Na2CaP2S6·8H2O (C2/c): calculated and measured properties

### Volume
| source | value | notes |
|---|---|---|
| r2SCAN+rVV10 | 12.07 Å³/atom | calculated |
| expt. | 12.41 Å³/atom | 223 K, diffraction |